Computed values

| compound | space group | system | theory | remark | result | measured |
|---|---|---|---|---|---|---|
| Ga3AlAsSb3 | P3m1 | -2% biaxial strain in the (10-10) plane | GGA-PBEsol | - | density of states within about 0.2 eV of the Fermi level 0.035 states/eV per atom | - |
| FePtNi2 | Pmmm | -0.8% biaxial strain in the (001) plane | GGA-PBEsol | - | lattice constant a 2.579 Å; lattice constant b 3.489 Å; lattice constant c 5.261 Å; density 12.92 g/cm³; mean distance to the nearest neighbour 2.493 Å; shortest distance from Ni to its first shell of neighbours 2.451 Å | - |
| ordered Sc0.5Al0.5N | P-6m2 | - | GW (G0W0 from PBE) | - | calculated smallest direct gap 3.003 eV | - |
| ordered Ga0.5Al0.5Sb0.25P0.25As0.5 | Aem2 | - | r²SCAN | - | calculated smallest direct gap 1.161 eV | - |
| intermetallic Nb2W2Mo | Cm | (001)-plane biaxial strain: +3%, cell clamped out of plane | GGA-PBEsol | - | density of states within about 0.2 eV of the Fermi level 0.538 states/eV per atom; energy relative to the unstrained cell 47.59 meV/atom; mean in-plane stress, positive in tension 14.87 GPa | - |
| HfNb2CN2 | P3m1 | +3% biaxial strain in the (0001) plane | BLYP | - | calculated band gap 0.00 eV | - |
| ordered Mo0.5W0.5O3 | P4/mmm | - | GGA-PBE | - | volume 14.0 Å³ per atom | - |
| molybdenum diselenide | - | 2D form, +1% in-plane uniaxial strain perpendicular to the shortest lattice vector | Stillinger-Weber (force field) | without LO-TO splitting | highest zone-center phonon 404 cm⁻¹ | - |
| wurtzite indium arsenide | P63mc | - | LDA | doubtful: it includes the strain energy of another functional's geometry | energy relative to the P4/mmm structure -321.9 meV/atom | - |
| InGa2NAs2 | P3m1 | - | PET-OMAD-S (machine-learned potential) | - | shear modulus (Hill average) 21.46 GPa; Young's modulus (Hill average) 58.55 GPa; elastic constant C11 88.91 GPa; elastic constant C12 65.97 GPa; elastic constant C13 46.56 GPa; elastic constant C33 161.7 GPa | - |
| intermetallic Ni2FeMo | P4/mmm | - | GGA-PBE | - | magnetic moment 0.85 μB per atom | - |
| Mn3Fe3Ga2 | Amm2 | +3% biaxial strain in the (010) plane, other dimensions held | GGA-PBEsol | - | density of states within about 0.2 eV of the Fermi level 1.064 states/eV per atom; spin polarisation near the Fermi level 21.72 %; largest spin moment on one atom 1.966 μB; energy relative to the unstrained cell 25.92 meV/atom; mean in-plane stress, positive in tension 11.33 GPa | - |
| rhombohedral KAsF6 | R-3 | - | GGA-PBE | - | lattice constant a 7.623 Å; lattice constant c 7.394 Å; density 3.053 g/cm³; mean distance to the nearest neighbour 1.928 Å | a = 7.39 Å (single crystal, single-crystal XRD) |
| CaSnS3 | R3m | - | PET-OMat-S (machine-learned potential) | - | lowest optical phonon at the zone centre (negative if imaginary) 55.21 cm⁻¹ | - |
| lanthanum iron aluminum oxide (LaFeAl2O6) | I-42m | - | WC | not the ground state | hole mass (harmonic mean over directions) 0.911 m_e; largest spin moment on one atom 4.017 μB | - |
| spinel magnesium gallate | - | ε_biax = +2% in the (001) plane | GFN1-xTB (tight binding) | - | volume 11.1 Å³ per atom | - |